orthorhombic CuSr2Zn (Amm2), on the lattice of Sr2IrZn by r²SCAN -> density of states N(E) averaged over approximately EF ± 0.2 eV 0.626 states/eV per atom, average electron speed at the Fermi level 4.428 10⁵ m/s, direction-averaged Drude plasma frequency 4.133 eV, directionally averaged resistivity–mean free path product 17.60 10⁻¹⁶ Ω m²
ThCr2Si2-type As2BaZn2 by HSE (remark: doubtful: it includes the strain energy of another functional's geometry) -> heat of formation -0.80 eV per atom
chalcopyrite silver gallium sulfide, -3% biaxial strain in the (001) plane by r²SCAN -> calculated energy gap 1.56 eV [experiment: unstrained AgGaS2 (I-42d): band gap = 2.7 eV (300 K, thermal gap)]
BaIrRhO6 (P312), +1% uniaxial strain along [0001] by GGA-PBEsol -> V/N 14.7 Å^3/atom
tetragonal Ir2Mg2Y (I4/mmm) by MACE-MPA-0 (machine-learned potential) -> V/N 20.0 Å^3/atom
orthorhombic AlGa2N2P (Imm2), +1.5% biaxial strain in the (100) plane by GGA-PBEsol (remark: without LO-TO splitting) -> maximum zone-center phonon frequency (no LO-TO splitting) 618 cm-1
hexagonal B2CaRu3 (P6/mmm) by SevenNet-l3i5 (machine-learned potential) -> heat of formation -0.34 eV per atom
tetragonal ordered Sc0.25Ga0.5Al0.25N (P-4m2) by MACE-MPA-0 (machine-learned potential) -> incompressibility 150 GPa
rhombohedral AsBiSeZn (R3m) by PET-OMat-S (machine-learned potential) (remark: doubtful: the cell is unstable against strain in DFT) -> elastic modulus C11 68.57 GPa, elastic modulus C12 26.55 GPa, elastic modulus C13 12.34 GPa, elastic modulus C33 25.05 GPa, elastic modulus C44 -5.82 GPa
Pd7Te (Fm-3m) by GFN1-xTB (tight binding) (remark: without LO-TO splitting) -> maximum zone-center phonon frequency (no LO-TO splitting) 218 cm-1
tetragonal AgBS2 (I-42d) by TASK -> me* 0.37 m₀
Bi3S3O2 (I4/mmm) by rVV10 -> V/N 21.6 Å^3/atom [experiment: volume = 20.31 Å³/atom (diffraction)]
Li2BaSnO4 (I-42m) by r2SCAN+D3(BJ) -> average ε∞ 3.472, static refractive index n(0) averaged over directions 1.863, double refraction (ne − no) 0.039
tetragonal Ag4Cl5Na (I4/mmm) by HSE (remark: without LO-TO splitting) -> maximum zone-center phonon frequency (no LO-TO splitting) 191 cm-1
trigonal ordered Hf0.5Ti0.5SnC2 (P3m1), -1% biaxial strain in the (11-20) plane by r²SCAN -> E_strained − E_unstrained 2.627 meV per atom, mean in-plane stress (negative in compression) -2.736 GPa
tetragonal In2NiPdTi2Zn2 (P-4m2) by vdW-DF-cx -> density of states N(E) averaged over approximately EF ± 0.2 eV 0.527 states/eV per atom